First-principles data

Within DFT-PBE, RhCo [R3̄m, #166] is found to have a net magnetization of 1.2 μ_B/atom.

Within DFT (LDA), the (010) facet of MnNiP [Pnma, #62] (5.2 Å thin film) is found to have a net magnetization of 0.8 μ_B/atom.

Within PBE+U, Li₂CuW₂O₈ [P1̄, #2] is found to have a net magnetization of 0.1 μ_B/atom.

The (101̄0) facet of L11 NiCu (5.0 Å thin film) was studied in AM05, where its net magnetization equals 0.2 μ_B/atom.

Within DFT (LDA), Ti₂CrN₃ [Immm, #71] is found to have a net magnetization of 0.3 μ_B/atom.

Within AM05, the (110) facet of Mn₃Zn₂Al [P4/mmm, #123] (5.8 Å thin film) is found to have a net magnetization of 1.6 μ_B/atom.

Within DFT-r2SCAN, the (11-20) surface of NiFe [P-6m2] (7.4 Å film) is found to have a net magnetization of 1.8 μ_B/atom.

Within DFT-PBE, the (11-20) surface of MnNiSeTe [P3m1] (7.8 Å film) (remark: doubtful) is found to have a net magnetization of 0.8 μ_B/atom.

The (112̄0) facet of CoAl₂ [P3̄m1, #164] (4.1 Å thin film) was studied in DFT (LDA), where its net magnetization equals 0.3 μ_B/atom.

Within DFT (LDA), a (001) film of Fe₃Ni₂ (approximately 13 Å in thickness, {100}-oriented with respect to the parent tetragonal axes) is found to have a net magnetization of 1.7 μ_B/atom.

Within DFT (LDA), GeCrTe₃ [R3̄, #148] is found to have a net magnetization of 0.6 μ_B/atom. Experiment gives it a saturation moment per atom of 0.6 μB (layered van der Waals honeycomb, single crystal, 2 K, isothermal magnetization).

Fe₂CoRh [Fm3̄m, #225] was studied in DFT-PBE, where its net magnetization equals 2.1 μ_B/atom.

Within DFT-PBEsol, the (100) surface of Cu2Sb-type MnAlGe [P4/nmm] (7.7 Å film) is found to have a net magnetization of 0.8 μ_B/atom.

Within DFT-PBEsol, CaCu5-type lanthanum pentanickel is found to have a net magnetization of 0.2 μ_B/atom.

Within DFT-PBEsol, the (111) surface of Co3Fe [Pm-3m] (6.0 Å film) is found to have a net magnetization of 1.9 μ_B/atom.

A sheet of VOCl [Pmmn] (1 layer) was studied in rev-vdW-DF2, where its net magnetization equals 0.7 μ_B/atom.

NiCrO₄ (nickel chromate) [C2/m, #12] was studied in DFT (LDA), where its net magnetization equals 0.3 μ_B/atom.

Within DFT-PBEsol, the (001) facet of RhCo₂ [Immm, #71] (3.8 Å thin film) is found to have a net magnetization of 1.5 μ_B/atom.

The (010) facet of WMn₂B₄ [Immm, #71] (4.6 Å thin film) was studied in DFT-PBE, where its net magnetization equals 0.6 μ_B/atom.

Within DFT (LDA), the (100) facet of Co₃Pd₄ [C2/m, #12] (5.2 Å thin film) is found to have a net magnetization of 1.0 μ_B/atom.

CoNi₂Cl₅Br [Cm, #8] was studied in TASK, where its net magnetization equals 0.8 μ_B/atom.

Within LDA (VWN), beta-cobalt is found to have a net magnetization of 1.6 μ_B/atom. Measurements on Co (Fm-3m) find a saturation moment per atom of 1.751 μB (β).

MnNbP2 [P-3m1] was studied in DFT-PBE, where its net magnetization equals 0.5 μ_B/atom.

Within DFT-PBEsol, the (001) facet of rutile chromium dioxide [P4₂/mnm, #136] (5.8 Å thin film) is found to have a net magnetization of 0.7 μ_B/atom.